Calculated properties

WMo (Cmmm) (+1% (100) biaxial strain) was studied in EAM (force field), where its lowest optical phonon frequency at Γ (imaginary shown as negative) equals 147.2 cm^-1.

Within revPBE, orthorhombic tridymite (SiO2) (C2221) (+3% uniaxial strain along [010]) (remark: doubtful) is found to have a harmonic average of the effective mass of holes over crystal directions of 3.005 m0.

TaWCrC (P-3m1) was studied in r2SCAN (remark: doubtful: it includes the strain energy of another functional's geometry), where its enthalpy of formation equals 0.14 eV/atom.

MnZrO<sub>3</sub> (R-3) (uniaxially strained by +1.6% along [1-100]) was studied in PBEsol, where its theoretical minimum direct band gap equals 1.942 eV.

15R-zinc sulfide (-3% (0001) biaxial strain) was studied in PBE, where its lattice constant a equals 3.733 Å, its c-axis lattice parameter equals 48.08 Å, its density equals 4.182 g/cm3, its mean distance to the closest neighbouring atom equals 2.321 Å, its minimum distance from Zn to its nearest neighbors equals 2.320 Å and its longest Zn–neighbour distance in the first coordination sphere equals 2.348 Å. As measured, unstrained ZnS (15R, R3m) has a = 3.82, c = 46.8 Å (hexagonal axes). As measured, unstrained ZnS (α, P63mc) has a density of 3.98 g/cm³ (300 K).

TaVO<sub>5</sub> (Pm) was studied in HSE06, where its theoretical minimum direct band gap equals 2.433 eV.

BaSnZr2O6 (P4/mmm) was studied in HSE06@PBE, where its theoretical minimum direct band gap equals 4.290 eV.

Within PBE, Ag<sub>3</sub>CdNiSe<sub>4</sub> (P-43m) (collinear AFM, moments changing sign from one (111) plane to the next) is found to have an atomic volume of 25.3 Å3/atom.

VNbO<sub>4</sub> (Cmmm) (+1% (010) biaxial strain) was studied in SevenNet-l3i5 (machine-learned potential), where its atomic volume equals 11.8 Å3/atom.

An atomically thin sheet of silver iodide (AgI) was studied in PBEsol, where its lattice constant a equals 4.322 Å, its mean distance to the closest neighbouring atom equals 2.856 Å and its thickness d from the bottommost to the topmost atom equals 3.733 Å.

MoRu (P-6m2) (uniaxially strained by -1% along [11-20]) was studied in MACE-MPA-0 (machine-learned potential), where its energy difference ΔE with respect to the unstrained lattice equals 1.125 meV/atom and its uniaxial tensile stress (negative in compression) equals -2.444 GPa.

ZrTiCo<sub>2</sub>Sb<sub>2</sub> (P-4m2) was studied in PBEsol, where its compression modulus equals 152 GPa.

Cr<sub>2</sub>HfCN<sub>2</sub> (P3m1) was studied in MACE-MPA-0 (machine-learned potential) (remark: without LO-TO splitting), where its top zone-centre optical mode equals 414 cm^-1.

Within PBEsol, wurtzite cadmium sulfide (P6<sub>3</sub>mc) (uniaxially strained by -1.2% along [0001]) is found to have an atomic volume of 24.6 Å3/atom. Measurements on unstrained CdS (P63mc) find a volume of 25.12 Å³/atom (diffraction).

CoPdSi<sub>2</sub> (P2<sub>1</sub>) (+3% (100) biaxial strain) was studied in PBEsol, where its density of electronic states g(E) within roughly 0.2 eV on either side of the Fermi level equals 0.432 states/eV per atom, its energy difference ΔE with respect to the unstrained lattice equals 15.70 meV/atom and its mean in-plane normal stress in the tension-positive convention equals 6.627 GPa.

Cs<sub>4</sub>V<sub>2</sub>S<sub>5</sub> (Cm) was studied in PBE, where its magnetization M equals 0.36 Bohr magnetons per atom.

Ge<sub>5</sub>HfN<sub>8</sub> (F-43m) was studied in SevenNet-0 (machine-learned potential), where its atomic volume equals 10.9 Å3/atom.

ScInN2 (P-6m2) was studied in PBEsol, where its atomic volume equals 13.9 Å3/atom.

Within PBEsol, rock-salt lead selenide (pressure: 1.5 GPa) is found to have a m.p. of 1384 K. In experiments on PbSe (galenite, Fm-3m) at ambient pressure, the melting point is 1361 K.

Within SevenNet-l3i5 (machine-learned potential), PtNiSi2 (Pmn21) (-1.6% biaxial strain in the (100) plane) is found to have an atomic volume of 13.7 Å3/atom.

Within PBE, copper disulfide (CuS<sub>2</sub>) (Pnnm) is found to have a density of electronic states g(E) within roughly 0.2 eV on either side of the Fermi level of 0.444 states/eV per atom.

Within PBEsol, ilmenite-type SnMnO3 (R-3) is found to have a magnetization M of 0.00 Bohr magnetons per atom.

In<sub>3</sub>Ga<sub>4</sub>P<sub>7</sub> (R3m) (-4.5% (0001) biaxial strain) was studied in PBEsol, where its energy difference ΔE with respect to the unstrained lattice equals 49.66 meV/atom and its mean in-plane normal stress in the tension-positive convention equals -8.337 GPa.

Within GW (G₀W₀@PBE), Hf3ZrO8 (P-43m) is found to have a theoretical minimum direct band gap of 5.767 eV.

the lithium cobalt aluminum fluoride Li2CoAlF7 (Imma) was studied in r2SCAN, where its highest spin moment of any atom equals 2.770 Bohr magnetons.

HfTi<sub>3</sub>O<sub>8</sub> (Cmmm) (uniaxially strained by +1% along [100]) was studied in PBE, where its atomic volume equals 11.3 Å3/atom.

Within GFN1-xTB (tight binding), Pt<sub>2</sub>SSe<sub>3</sub> (Pm) (remark: doubtful: it relaxed to a cell whose proportions differ from the given one's by over 8%) is found to have a density of electronic states g(E) within roughly 0.4 eV on either side of the Fermi level of 0.148 states/eV per atom.

Within LDA, InGaN<sub>2</sub> (P3m1) is found to have an enthalpy of formation of -0.56 eV/atom.

Within LDA, Ru2Co4InAl (R-3m) is found to have a density of electronic states g(E) within roughly 0.2 eV on either side of the Fermi level of 1.050 states/eV per atom, an electron spin polarization in an energy window around E<sub>F</sub> of -36.17 % and a highest spin moment of any atom of 1.427 Bohr magnetons.

Rb2InScSe4 (I-42m) was studied in AM05, where its enthalpy of formation equals -1.27 eV/atom.

In<sub>2</sub>GaPAs<sub>2</sub> (I-4m2) was studied in PBE, where its compression modulus equals 55 GPa.

Sr<sub>3</sub>As<sub>4</sub> (Fdd2) was studied in PBEsol, where its theoretical minimum direct band gap equals 0.762 eV.